Relaxed structures from a DFT study of Ca on Si's site in ZrSiO4 (I41/amd)

They can include metastable forms and reference structures, such as a clean host or a free molecule. Learned potentials proposed many of the starting structures, and made any amorphous part.

A periodic cell (CaO168Si41Zr42, charge +4), relaxed in r2SCAN:
252
Lattice="-13.2452 0 5.988 -6.6226 -13.2452 0 3.3113 3.3113 14.9701" pbc="T T T"
O -4.557 -8.307 0.36
Si -3.3 -4.942 0.744
O -6.882 -10.679 1.115
O -9.924 -12.79 1.822
O -3.313 -6.172 1.817
O -3.289 -3.737 1.83
O -7.159 -11.904 1.994
Zr -3.317 -1.651 2.25
Si -6.615 -4.913 2.258
O -7.862 -8.238 2.646
O -1.186 -1.602 2.638
O -5.46 -8.305 2.661
O -5.395 -1.627 2.68
Ca -5.504 -10.536 2.82
O -7.718 -11.515 3.239
O -12.06 -11.575 3.306
O -5.392 -4.96 3.32
O -7.833 -4.949 3.325
Zr -10.027 -11.581 3.677
Zr -9.929 -4.962 3.744
Si -6.619 -1.636 3.747
Si -6.697 -8.206 3.765
Zr -3.308 -4.949 3.757
O -9.93 -9.505 4.137
O -3.322 -7.104 4.138
O -9.932 -7.064 4.156
O -9.93 -2.866 4.183
O -3.285 -2.855 4.158
O -3.284 -0.414 4.159
O -6.592 -9.55 4.712
O -13.269 -9.506 4.806
O -13.251 -7.078 4.812
O -6.642 -7.04 4.847
O -6.61 -2.858 4.817
O -6.632 -0.42 4.819
O -0.112 -0.403 4.858
Zr -13.271 -11.59 5.228
Si -9.923 -8.288 5.222
Zr -13.236 -5.009 5.213
Si -3.289 -1.638 5.237
Zr -6.621 -4.928 5.25
Si -9.932 -1.649 5.255
Zr -6.79 -11.628 5.474
O -11.185 -11.587 5.642
O -8.784 -11.563 5.575
O -2.092 -4.956 5.648
O -17.892 -11.65 5.732
O -15.376 -11.578 5.675
O -11.157 -4.982 5.665
O -8.71 -4.966 5.665
O -4.525 -4.958 5.652
O -15.356 -8.304 6.326
O -11.138 -8.29 6.298
O -8.686 -8.301 6.28
O -4.549 -8.305 6.288
O -11.151 -1.654 6.344
O -2.072 -1.66 6.316
O -8.712 -1.646 6.332
O -4.514 -1.641 6.301
Si -16.606 -11.628 6.702
Si -9.971 -11.582 6.716
Zr -13.217 -8.29 6.713
Si -9.933 -4.989 6.731
Si -3.306 -4.953 6.729
Zr -6.593 -1.656 6.736
Zr -6.622 -8.231 6.778
Zr -13.235 -1.827 6.781
O -13.157 -10.369 7.138
O -6.717 -10.357 7.226
O -13.252 -6.223 7.155
O -6.611 -6.173 7.173
O -13.223 -3.794 7.179
O -6.611 -3.739 7.158
O -6.556 0.437 7.152
O 0.012 0.455 7.226
O -16.659 -10.427 7.834
O -9.891 -10.367 7.779
O -9.922 -6.205 7.802
O -3.309 -6.182 7.785
O -9.95 -3.767 7.806
O -3.307 -3.739 7.806
O -9.94 0.439 7.839
O -3.249 0.44 7.769
Si -13.018 -11.585 8.184
Zr -9.924 -8.285 8.228
Zr -16.487 -8.196 8.213
Zr -3.304 -8.248 8.208
Si -13.241 -5.031 8.248
Si -6.617 -4.949 8.244
Zr -9.892 -1.724 8.237
Zr -3.288 -1.65 8.231
Si -6.579 -11.567 8.311
O -12.017 -8.291 8.647
O -7.807 -1.655 8.644
O -14.455 -8.33 8.658
O -7.835 -8.251 8.657
O -5.402 -8.281 8.654
O -1.193 -1.658 8.66
O -5.375 -1.637 8.656
O -12.028 -1.497 8.663
O -11.863 -11.599 9.296
O -14.218 -11.543 9.283
O -14.468 -4.993 9.301
O -12.02 -5 9.304
O -5.399 -4.952 9.313
O -7.842 -4.948 9.305
O 1.286 1.691 9.332
O -1.161 1.642 9.368
Zr -16.099 -11.706 9.641
Si -13.223 -8.299 9.731
Si -6.619 -8.27 9.738
Zr -9.927 -4.995 9.735
Zr -3.314 -4.941 9.726
Si 0.025 -1.652 9.738
Si -6.591 -1.642 9.731
Zr -3.207 1.656 9.742
Si -13.25 -1.598 9.751
O -16.614 -9.573 10.104
O -9.911 -9.503 10.149
O -9.943 -7.068 10.149
O -3.309 -7.034 10.118
O -9.959 -2.887 10.143
O -9.737 -0.476 10.131
O -3.27 -0.423 10.148
O -3.3 -2.863 10.162
O -18.078 -11.856 10.561
O -13.215 -9.523 10.801
O -6.622 -9.493 10.807
O -13.252 -7.073 10.793
O -6.626 -7.05 10.803
O -13.217 -2.855 10.776
O -6.602 -2.856 10.807
O -6.605 -0.407 10.794
O 0.046 -0.43 10.812
Si -16.577 -8.335 11.197
Si -9.944 -8.285 11.222
Si -3.314 -8.252 11.172
Zr -13.239 -4.973 11.217
Zr -6.623 -4.957 11.228
Si -9.893 -1.678 11.226
Si -3.291 -1.638 11.225
Zr -6.464 1.655 11.278
Zr 0.049 1.656 11.278
O -15.328 -11.628 11.62
O -11.157 -4.971 11.644
O -8.716 -4.963 11.648
O -4.533 -4.968 11.669
O -2.097 -4.966 11.67
O -4.459 1.667 11.673
O -2.034 1.669 11.678
O 2.13 1.719 11.722
O -17.87 -11.237 11.885
O -15.348 -8.333 12.258
O -11.164 -8.288 12.294
O -8.729 -8.271 12.298
O -4.535 -8.249 12.251
O -8.696 -1.695 12.315
O -11.146 -1.585 12.256
O -4.513 -1.617 12.299
O -2.077 -1.635 12.306
Zr -13.248 -8.273 12.718
Zr -6.669 -8.28 12.707
Si -9.939 -4.962 12.717
Si -3.316 -4.939 12.733
Zr -13.233 -1.696 12.741
Zr -6.604 -1.661 12.731
Zr 0.012 -1.661 12.73
Si -3.243 1.685 12.749
Si -9.813 1.671 12.785
O -13.262 -6.186 13.135
O -13.243 -3.755 13.133
O -6.624 -3.744 13.146
O -13.236 -10.381 13.152
O -6.611 -10.371 13.16
O -6.625 -6.192 13.153
O -6.594 0.446 13.154
O 0.035 0.433 13.172
O -16.487 -10.358 13.816
O -9.902 -10.345 13.813
O -9.94 -6.176 13.794
O -9.953 -3.737 13.784
O -3.319 -3.711 13.805
O -9.908 0.429 13.783
O -3.273 0.467 13.813
O -3.319 -6.14 13.859
Zr -3.378 -8.23 14.055
Zr -9.946 -8.258 14.218
Si -13.256 -4.973 14.216
Si -6.645 -4.965 14.212
Zr -9.913 -1.665 14.225
Zr -3.299 -1.59 14.207
Si -6.602 1.656 14.243
Si 0.025 1.659 14.238
O -5.416 -8.35 14.588
O -14.47 -8.272 14.627
O -12.036 -8.275 14.638
O -7.852 -8.269 14.641
O -12.008 -1.657 14.637
O -7.827 -1.638 14.65
O -5.385 -1.644 14.651
O -1.213 -1.643 14.653
O -14.473 -4.958 15.292
O -12.039 -4.965 15.287
O -7.857 -4.956 15.291
O -5.418 -4.952 15.285
O -7.828 1.648 15.313
O -5.385 1.666 15.309
O -1.193 1.667 15.313
O 1.251 1.663 15.312
Si -13.255 -8.274 15.708
Si -6.617 -8.28 15.688
Zr -9.959 -4.956 15.706
Zr -3.378 -4.805 15.694
Si -6.609 -1.64 15.723
Zr -3.298 1.689 15.729
Zr -9.893 1.668 15.781
O -16.546 -9.482 16.122
O -9.95 -9.48 16.144
O -9.959 -7.041 16.139
O -9.927 -2.864 16.136
O -3.303 -2.829 16.147
O -3.298 -0.4 16.148
O -9.922 -0.416 16.161
O -13.258 -9.489 16.792
O -13.259 -7.058 16.788
O -6.607 -7.058 16.763
O -13.235 -2.871 16.801
O -6.611 -2.866 16.79
O -6.614 -0.426 16.804
Si -9.973 -8.259 17.201
Zr -13.259 -4.96 17.212
Zr -6.672 -4.948 17.201
Si -9.925 -1.651 17.215
Zr -6.604 1.657 17.236
O -11.178 -4.966 17.637
O -8.735 -4.973 17.634
O -4.526 1.673 17.65
O -8.696 1.721 17.706
O -11.178 -8.269 18.29
O -15.36 -8.249 18.265
O -11.138 -1.665 18.297
O -8.707 -1.662 18.291
Zr -13.253 -8.28 18.68
Si -9.958 -4.978 18.7
Si -9.906 1.699 18.793
O -13.286 -6.213 19.158
O -13.262 -3.759 19.159
O -6.624 2.895 19.165
O -9.91 0.434 19.818
O -9.924 2.889 19.947
Si -13.275 -4.985 20.219
O -12.006 -1.653 20.644

A periodic cell (CaO168Si41Zr42, charge -1, atomic moments summing to 0.9 μB), relaxed in r2SCAN:
252
Lattice="-13.2452 0 5.988 -6.6226 -13.2452 0 3.3113 3.3113 14.9701" pbc="T T T"
O -4.527 -8.277 0.319
O -6.851 -13.144 0.452
Si -3.309 -4.975 0.751
O -6.622 -10.387 0.943
O -9.847 -12.831 1.776
O -3.313 -6.195 1.82
O -3.314 -3.758 1.83
Ca -6.315 -12.155 2.202
Si -6.626 -4.988 2.239
Zr -3.325 -1.648 2.238
O -7.844 -8.302 2.667
O -5.395 -8.324 2.693
O -5.402 -1.663 2.67
O -1.212 -1.647 2.653
O -12.025 -11.614 3.324
O -7.846 -4.969 3.319
O -5.41 -4.961 3.318
O -7.883 -11.6 3.536
O -5.244 -11.262 3.678
Si -6.63 -8.285 3.744
Zr -9.93 -4.977 3.74
Zr -3.328 -4.966 3.738
Si -6.622 -1.665 3.742
Zr -9.823 -11.581 3.793
O -9.943 -9.481 4.184
O -9.939 -7.05 4.179
O -3.326 -7.034 4.183
O -9.92 -2.886 4.168
O -3.301 -2.878 4.166
O -3.322 -0.449 4.16
O -13.253 -9.523 4.815
O -13.243 -7.09 4.803
O -6.621 -7.033 4.792
O -6.631 -2.88 4.815
O -6.627 -0.453 4.819
O 0.034 -0.433 4.8
O -6.693 -9.425 4.896
Zr -13.231 -11.612 5.231
Zr -13.25 -5.048 5.228
Zr -6.632 -4.972 5.232
Si -9.952 -1.665 5.237
Si -3.311 -1.656 5.237
Zr -6.625 -11.522 5.253
Si -9.943 -8.268 5.253
O -17.776 -11.58 5.641
O -15.337 -11.63 5.689
O -11.176 -11.594 5.699
O -11.171 -4.972 5.669
O -8.728 -4.957 5.671
O -2.095 -4.952 5.664
O -4.542 -4.946 5.662
O -8.73 -11.563 5.782
O -15.331 -8.281 6.304
O -11.167 -8.28 6.322
O -4.524 -8.28 6.323
O -8.738 -8.248 6.342
O -11.18 -1.712 6.296
O -4.531 -1.659 6.312
O -8.739 -1.623 6.324
O -2.089 -1.647 6.308
Si -16.575 -11.573 6.742
Zr -13.254 -8.339 6.742
Zr -6.634 -8.268 6.743
Si -9.95 -4.96 6.741
Si -3.319 -4.952 6.727
Zr -13.269 -1.883 6.732
Zr -6.623 -1.658 6.732
Si -9.975 -11.579 6.783
O -13.246 -10.397 7.172
O -6.626 -10.346 7.202
O -13.245 -6.273 7.16
O -6.637 -6.177 7.153
O -13.247 -3.878 7.185
O -6.645 -3.738 7.16
O -6.62 0.414 7.173
O -0.021 0.424 7.188
O -16.53 -10.353 7.806
O -9.949 -6.175 7.818
O -3.32 -6.173 7.792
O -9.963 -3.736 7.812
O -3.317 -3.734 7.801
O -3.35 0.44 7.849
O -10.119 0.457 7.823
O -9.984 -10.36 7.857
Si -13.246 -11.613 8.247
Zr -16.568 -8.293 8.243
Zr -9.942 -8.274 8.248
Zr -3.311 -8.272 8.236
Si -6.638 -4.961 8.226
Zr -9.929 -1.64 8.235
Zr -3.315 -1.641 8.239
Si -0.002 1.656 8.238
Si -13.252 -5.089 8.259
O -12.067 -1.556 8.62
O -14.465 -8.288 8.661
O -12.028 -8.299 8.678
O -7.851 -8.275 8.668
O -5.402 -8.269 8.667
O -5.413 -1.661 8.656
O -1.222 -1.663 8.657
O -7.855 -1.647 8.66
O -14.455 -11.615 9.316
O -12.024 -11.598 9.319
O -14.472 -5.028 9.316
O -12.031 -5.027 9.319
O -7.858 -4.959 9.298
O -5.415 -4.964 9.287
O 1.227 1.649 9.301
O -1.22 1.658 9.318
Zr -9.937 -11.58 9.75
Si -13.254 -8.296 9.741
Si -6.626 -8.278 9.733
Zr -9.94 -4.968 9.736
Zr -3.315 -4.946 9.697
Si -13.256 -1.663 9.743
Si -6.629 -1.655 9.73
Si -0.002 -1.661 9.727
Zr -16.571 -11.551 9.853
O -3.309 -7.038 10.107
O -9.973 -2.87 10.148
O -3.317 -2.853 10.139
O -16.458 -9.46 10.19
O -9.93 -9.493 10.177
O -9.936 -7.053 10.167
O -9.934 -0.442 10.159
O -3.31 -0.425 10.166
O -13.251 -9.507 10.82
O -6.62 -9.499 10.806
O -13.252 -7.073 10.813
O -6.65 -7.05 10.792
O -13.235 -2.895 10.779
O -6.641 -2.877 10.795
O -6.621 -0.442 10.807
O -0.004 -0.443 10.797
Si -9.935 -8.272 11.241
Si -16.542 -8.247 11.247
Si -3.308 -8.242 11.196
Zr -13.253 -4.985 11.239
Zr -6.63 -4.965 11.217
Si -9.94 -1.656 11.233
Si -3.315 -1.647 11.231
Zr -6.614 1.648 11.228
Zr -0.003 1.65 11.218
O -8.726 -4.956 11.644
O -4.538 -4.897 11.599
O -2.09 -4.902 11.601
O -15.298 -11.589 11.707
O -11.159 -4.969 11.656
O -4.526 1.654 11.662
O -2.087 1.663 11.663
O -17.754 -11.655 11.83
O -4.553 -8.188 12.23
O -11.156 -8.273 12.308
O -8.717 -8.277 12.312
O -15.331 -8.239 12.329
O -11.15 -1.655 12.315
O -8.715 -1.666 12.298
O -4.538 -1.65 12.295
O -2.091 -1.655 12.294
Zr -13.242 -8.285 12.739
Zr -6.629 -8.272 12.724
Si -9.937 -4.972 12.726
Si -3.315 -4.87 12.662
Zr -6.62 -1.659 12.726
Zr -0.013 -1.665 12.719
Zr -13.242 -1.633 12.728
Si -3.307 1.652 12.733
Si -9.877 1.64 12.8
O -13.237 -6.183 13.147
O -6.647 -6.169 13.121
O -13.241 -3.741 13.14
O -6.626 -3.743 13.142
O -0.031 0.421 13.126
O -13.224 -10.371 13.16
O -6.584 -10.385 13.156
O -6.609 0.429 13.157
O -3.321 -6.108 13.677
O -16.492 -10.37 13.849
O -9.935 -10.372 13.801
O -9.933 -6.194 13.795
O -9.933 -3.757 13.799
O -3.311 -3.695 13.765
O -3.306 0.433 13.802
O -9.84 0.419 13.865
Zr -3.336 -8.142 14.117
Zr -9.929 -8.286 14.235
Si -13.238 -4.959 14.214
Si -6.629 -4.966 14.213
Zr -9.928 -1.674 14.234
Zr -3.311 -1.667 14.245
Si -0.006 1.626 14.212
Si -6.606 1.651 14.225
O -5.449 -8.201 14.566
O -12.025 -1.662 14.646
O -5.406 -1.658 14.647
O -1.209 -1.65 14.643
O -14.46 -8.275 14.656
O -12.024 -8.285 14.651
O -7.856 -8.291 14.666
O -7.84 -1.677 14.65
O -14.462 -4.963 15.276
O -12.021 -4.963 15.289
O -7.848 -4.974 15.286
O -5.411 -4.968 15.279
O 1.205 1.505 15.279
O -5.389 1.647 15.298
O -7.816 1.657 15.304
O -1.224 1.665 15.288
Si -13.24 -8.281 15.726
Si -6.603 -8.27 15.711
Zr -3.313 -5.095 15.694
Zr -9.927 -4.989 15.718
Si -6.621 -1.672 15.722
Zr -9.92 1.64 15.72
Zr -3.308 1.648 15.719
O -9.943 -9.51 16.149
O -9.941 -7.073 16.149
O -9.935 -2.901 16.149
O -3.308 -2.886 16.141
O -9.941 -0.469 16.147
O -16.551 -9.499 16.164
O -3.313 -0.437 16.154
O -13.247 -9.502 16.796
O -13.223 -7.054 16.785
O -6.614 -7.062 16.792
O -13.239 -2.879 16.787
O -6.624 -2.888 16.796
O -6.619 -0.45 16.792
Si -9.925 -8.293 17.23
Zr -13.243 -4.972 17.207
Zr -6.607 -4.992 17.217
Si -9.938 -1.682 17.218
Zr -6.608 1.646 17.209
O -11.151 -4.985 17.637
O -8.711 -4.99 17.637
O -8.702 1.544 17.596
O -11.158 1.568 17.608
O -4.528 1.651 17.642
O -15.315 -8.173 18.226
O -11.161 -8.291 18.293
O -11.154 -1.679 18.296
O -8.722 -1.675 18.296
Zr -13.248 -8.283 18.719
Si -9.93 -5.003 18.704
Si -9.925 1.597 18.651
O -13.241 -6.186 19.13
O -13.244 -3.751 19.132
O -6.65 2.86 19.128
O -9.835 3.001 19.442
O -9.943 0.435 19.783
Si -13.245 -4.969 20.209
O -12.017 -1.669 20.639

A periodic cell (CaO168Si41Zr42, charge +1, atomic moments summing to 0.9 μB), relaxed in r2SCAN:
252
Lattice="-13.2452 0 5.988 -6.6226 -13.2452 0 3.3113 3.3113 14.9701" pbc="T T T"
O -4.557 -8.312 0.319
Si -3.32 -4.967 0.742
O -10.032 -12.809 1.824
O -3.332 -6.194 1.81
O -3.319 -3.753 1.819
O -7.358 -12.365 2.063
Ca -5.661 -10.657 2.225
Si -6.629 -4.938 2.238
Zr -3.337 -1.659 2.246
O -5.44 -8.364 2.615
O -7.873 -8.226 2.633
O -1.216 -1.696 2.66
O -5.415 -1.647 2.677
O -7.8 -11.827 3.204
O -12.064 -11.58 3.331
O -7.843 -4.96 3.317
O -5.409 -4.964 3.31
Zr -10.007 -11.596 3.716
Si -6.664 -8.272 3.707
Zr -9.937 -4.963 3.749
Zr -3.322 -4.966 3.737
Si -6.633 -1.649 3.75
O -9.928 -9.504 4.13
O -9.948 -7.059 4.158
O -3.336 -7.075 4.153
O -9.949 -2.858 4.183
O -3.319 -2.878 4.159
O -3.31 -0.444 4.152
O -6.614 -9.591 4.665
O -13.261 -9.511 4.812
O -13.249 -7.077 4.813
O -6.608 -7.09 4.803
O -6.625 -2.874 4.813
O -6.637 -0.43 4.822
O -0.092 -0.5 4.879
Si -9.929 -8.291 5.214
Zr -13.249 -4.996 5.223
Zr -6.629 -4.969 5.226
Si -3.31 -1.659 5.234
Zr -6.46 -11.675 5.279
Zr -13.262 -11.597 5.258
Si -9.951 -1.646 5.265
O -8.679 -11.587 5.547
O -4.537 -4.968 5.646
O -2.096 -4.967 5.644
O -15.419 -11.573 5.654
O -11.141 -11.586 5.651
O -11.164 -4.967 5.668
O -8.722 -4.969 5.655
O -17.971 -11.609 5.946
O -15.356 -8.306 6.314
O -11.147 -8.303 6.292
O -8.696 -8.293 6.273
O -4.537 -8.301 6.317
O -11.168 -1.655 6.348
O -8.721 -1.666 6.323
O -2.095 -1.687 6.311
O -4.536 -1.642 6.298
Si -9.864 -11.584 6.672
Zr -13.238 -8.302 6.722
Zr -6.618 -8.295 6.731
Si -9.938 -4.973 6.733
Si -3.315 -4.96 6.715
Zr -6.623 -1.663 6.736
Si -16.568 -11.641 6.786
Zr -13.254 -1.791 6.779
O -13.251 -6.219 7.147
O -6.637 -6.199 7.137
O -6.632 -3.758 7.138
O -13.257 -10.385 7.155
O -6.589 -10.365 7.164
O -13.245 -3.793 7.16
O -6.633 0.438 7.154
O 0.055 0.428 7.194
O -9.866 -10.37 7.76
O -9.932 -6.204 7.789
O -3.314 -6.177 7.785
O -9.945 -3.757 7.81
O -3.32 -3.734 7.781
O -3.239 0.447 7.757
O -16.615 -10.407 7.87
O -9.859 0.395 7.852
Si -13.214 -11.599 8.241
Si -6.566 -11.578 8.247
Zr -16.523 -8.255 8.234
Zr -9.925 -8.29 8.209
Zr -3.302 -8.258 8.246
Si -13.252 -5.023 8.236
Si -6.637 -4.978 8.209
Zr -3.303 -1.63 8.212
Zr -9.911 -1.669 8.262
O -12.023 -8.305 8.639
O -7.835 -8.28 8.637
O -7.823 -1.675 8.648
O -5.395 -1.629 8.643
O -14.459 -8.298 8.653
O -5.396 -8.268 8.659
O -1.206 -1.651 8.657
O -12.047 -1.599 8.652
O -14.403 -11.595 9.339
O -11.968 -11.591 9.276
O -14.478 -5 9.289
O -12.029 -5.005 9.292
O -7.853 -4.97 9.287
O -5.414 -4.971 9.268
O -1.172 1.665 9.307
O 1.27 1.682 9.333
O -18.432 -11.985 9.706
Zr -9.885 -11.577 9.692
Si -13.233 -8.301 9.724
Si -6.623 -8.27 9.723
Zr -9.939 -4.991 9.723
Zr -3.319 -4.918 9.672
Si -13.254 -1.665 9.746
Si -6.607 -1.644 9.725
Si 0.012 -1.642 9.734
Zr -16.463 -11.675 9.921
O -9.926 -9.499 10.132
O -9.943 -7.071 10.136
O -3.317 -2.824 10.118
O -3.298 -0.399 10.128
O -16.573 -9.515 10.163
O -3.288 -7.003 10.15
O -9.954 -2.914 10.168
O -9.798 -0.505 10.204
O -13.231 -9.512 10.804
O -6.625 -9.485 10.803
O -13.245 -7.074 10.785
O -6.641 -7.046 10.787
O -13.218 -2.913 10.777
O -6.618 -2.865 10.786
O -6.61 -0.43 10.806
O 0.024 -0.423 10.807
Si -16.567 -8.291 11.228
Si -9.947 -8.284 11.212
Si -3.301 -8.216 11.223
Zr -13.243 -4.986 11.218
Zr -6.637 -4.954 11.195
Si -3.308 -1.613 11.205
Zr -6.554 1.653 11.239
Zr 0.022 1.666 11.242
Si -9.907 -1.715 11.264
O -11.16 -4.982 11.643
O -8.725 -4.977 11.643
O -4.546 -4.85 11.569
O -2.084 -4.817 11.558
O -4.496 1.677 11.644
O -2.065 1.671 11.642
O -15.249 -11.603 11.743
O 2.105 1.753 11.737
O -17.681 -11.535 11.87
O -15.341 -8.277 12.294
O -11.163 -8.286 12.286
O -8.73 -8.272 12.286
O -4.547 -8.207 12.269
O -8.7 -1.707 12.343
O -11.142 -1.647 12.313
O -4.526 -1.607 12.281
O -2.087 -1.611 12.278
Si -3.309 -4.817 12.601
Zr -13.249 -8.287 12.72
Zr -6.661 -8.278 12.708
Si -9.943 -4.966 12.719
Zr -13.243 -1.678 12.738
Zr -0.005 -1.654 12.724
Zr -6.615 -1.645 12.727
Si -3.28 1.689 12.716
Si -9.811 1.67 12.859
O -6.659 -10.374 13.146
O -13.239 -6.196 13.133
O -6.611 -6.175 13.137
O -13.236 -3.759 13.132
O -6.678 -3.731 13.106
O -13.223 -10.367 13.174
O -6.592 0.44 13.176
O 0.024 0.435 13.161
O -3.267 -6.069 13.587
O -3.328 -3.648 13.725
O -9.914 -10.345 13.795
O -9.95 -6.185 13.792
O -9.947 -3.749 13.796
O -3.297 0.474 13.793
O -16.423 -10.348 13.905
O -9.831 0.436 13.897
Zr -3.419 -8.071 14.141
Zr -9.945 -8.263 14.216
Si -13.242 -4.976 14.203
Si -6.68 -4.938 14.184
Zr -3.313 -1.582 14.212
Si -6.604 1.66 14.249
Si 0.002 1.66 14.226
Zr -9.921 -1.651 14.251
O -5.462 -8.403 14.584
O -14.46 -8.262 14.646
O -12.026 -8.274 14.646
O -7.87 -8.241 14.643
O -1.223 -1.64 14.636
O -12.011 -1.657 14.657
O -7.835 -1.646 14.666
O -5.399 -1.642 14.65
O -5.467 -4.827 15.243
O -14.466 -4.965 15.26
O -12.033 -4.966 15.288
O -7.879 -4.976 15.277
O -1.218 1.647 15.299
O -5.384 1.669 15.316
O 1.217 1.669 15.315
O -7.808 1.659 15.353
Zr -3.402 -4.874 15.552
Si -13.244 -8.27 15.716
Si -6.637 -8.293 15.702
O -3.731 -6.873 15.738
Zr -9.951 -4.962 15.714
Si -6.615 -1.639 15.73
Zr -3.311 1.686 15.723
Zr -9.9 1.686 15.808
O -3.311 -2.827 16.121
O -16.544 -9.45 16.173
O -9.948 -9.485 16.15
O -9.959 -7.047 16.15
O -9.932 -2.866 16.153
O -9.935 -0.411 16.204
O -3.318 -0.395 16.151
O -13.243 -9.48 16.807
O -6.585 -7.067 16.769
O -13.248 -7.049 16.788
O -13.233 -2.861 16.795
O -6.637 -2.855 16.806
O -6.615 -0.422 16.811
Si -9.964 -8.266 17.216
Zr -6.637 -4.952 17.189
Zr -13.25 -4.95 17.193
Si -9.936 -1.653 17.234
Zr -6.62 1.666 17.247
O -11.168 -4.967 17.642
O -8.723 -4.977 17.636
O -8.714 1.748 17.732
O -4.546 1.679 17.66
O -11.177 -8.273 18.297
O -15.338 -8.235 18.308
O -11.153 -1.67 18.31
O -8.72 -1.661 18.31
Zr -13.251 -8.27 18.691
Si -9.943 -4.98 18.704
Si -9.933 1.754 18.819
O -13.294 -6.2 19.132
O -13.256 -3.753 19.143
O -6.65 2.908 19.185
O -9.936 0.462 19.822
O -9.948 2.926 19.983
Si -13.269 -4.982 20.207
O -12.024 -1.663 20.642
